DFT results

KInSe2 [I-42d], +2% biaxial strain in the (001) plane, other dimensions held by PBEsol+D3(BJ) -> calculated band gap 1.25 eV [measured: KInSe2 (C2/c): optical gap 2.71 eV (at an unstated temperature, from a Tauc plot of absorption, on a film)]
LiBiO3 [R3c] by GW (G₀W₀@PBE) -> calculated band gap 1.57 eV [measured: LiBiO3 (Pccn): optical gap 1.8 eV (diffuse reflectance)]
BaCaTi2O6 [Fm-3m], -2.4% biaxial strain in the (001) plane by WC -> calculated band gap 1.73 eV
potassium hexachlorotungstate(IV) [Fm-3m], at 1 GPa by PBEsol -> calculated band gap 0.00 eV
gamma-copper(I) chloride, -0.75% biaxial strain in the (110) plane by PBE+D3(BJ) -> calculated band gap 0.59 eV [measured: unstrained CuCl (F-43m): band gap 3.4 eV (direct)]
AlB2N3 [Imm2], +1.5% shear strain between [010] and [001] by GW (G₀W₀@PBEsol) -> calculated band gap 4.51 eV
cubic potassium borohydride [F-43m], -2% uniaxial strain along [110] by GW (G₀W₀@PBE) -> calculated band gap 9.39 eV
Ba3ZrSn2O9 [P4/mmm], -0.5% uniaxial strain along [001] by HSE06@PBE -> calculated band gap 3.17 eV